Simulation summary

[revPBE+D3] NaCrSi2O6 (C2/c): lattice parameter a = 9.622 Å, b-axis length = 8.710 Å, cell length c = 5.270 Å, crystallographic angle β = 107.02 °; vs experimental value: a = 9.572, b = 8.709, c = 5.268 Å (single crystal, single-crystal X-ray diffraction, on the paper's own axes)
[vdW-DF-cx] zircon-type lutetium orthovanadate (I4_1/amd, tetragonal): lattice parameter a = 7.022 Å, cell length c = 6.203 Å; vs experimental value: a = 7.024, c = 6.232 Å (zircon type)
[AM05] rhombohedral caesium germanium iodide: lattice parameter a = 8.393 Å, cell length c = 10.707 Å; vs experimental value: a = 8.358, c = 10.61 Å (293 K, diffraction)
[revTPSS] PdCs2Se8 (I4_1/acd, tetragonal): lattice parameter a = 15.204 Å, cell length c = 13.191 Å
[B3LYP] Sr2AlNbO6 (Fm-3m): lattice parameter a = 7.836 Å; vs experimental value: a = 7.786 Å (experimental cell edge)
[HSE06] Fe3Y (R-3m, rhombohedral): lattice parameter a = 5.319 Å, cell length c = 24.850 Å; vs experimental value: a = 5.133, c = 24.6 Å (PuNi3 type)
[HSE06+D3] Heusler Ni2MnSn (Fm-3m): lattice parameter a = 5.971 Å; vs experimental value: a = 6.05 Å (L2_1 Heusler, 300 K, powder XRD)
[BLYP] AuCd-type PtMo: lattice parameter a = 4.564 Å, b-axis length = 2.798 Å, cell length c = 5.056 Å; vs experimental value: a = 4.475, b = 2.729, c = 4.914 Å (on the paper's own axes)
[r2SCAN+D4] chromium carbonyl (Pnma, orthorhombic): lattice parameter a = 11.387 Å, b-axis length = 10.842 Å, cell length c = 6.154 Å; vs experimental value: a = 11.474, b = 10.894, c = 6.189 Å (11 K, diffraction, on the paper's own axes)
[RPBE] diaspore (aluminum oxide hydroxide): lattice parameter a = 9.613 Å, b-axis length = 2.896 Å, cell length c = 4.508 Å; vs experimental value: a = 9.425, b = 2.845, c = 4.401 Å (diffraction, on the paper's own axes)
[r2SCAN+D4] rhombohedral boron carbide: lattice parameter a = 5.620 Å, cell length c = 12.048 Å; vs experimental value: a = 5.598, c = 12.12 Å (boron carbide type)
[revPBE+D3] RbH3Se2O6 (P2_12_12_1, orthorhombic): lattice parameter a = 5.993 Å, b-axis length = 6.333 Å, cell length c = 17.959 Å; vs experimental value: a = 5.899, b = 6.243, c = 17.909 Å (diffraction, on the paper's own axes)
[BLYP] uranium tetraboride (P4/mbm, tetragonal): lattice parameter a = 7.111 Å, cell length c = 4.029 Å; vs experimental value: a = 7.08, c = 3.978 Å (ThB4 type, X-ray diffraction)
[PBE] Co2Sc (Fd-3m, cubic): lattice parameter a = 6.894 Å; vs experimental value: a = 6.928 Å (MgCu2 type)
[PBE0] orthorhombic samarium orthoaluminate: lattice parameter a = 5.298 Å, b-axis length = 7.461 Å, cell length c = 5.272 Å; vs experimental value: a = 5.29, b = 7.474, c = 5.291 Å (diffraction, on the paper's own axes)
[PBE0] CuSiO3·H2O (R-3): lattice parameter a = 14.620 Å, cell length c = 7.766 Å; vs experimental value: a = 14.61, c = 7.8 Å (dioptase (phenacite type))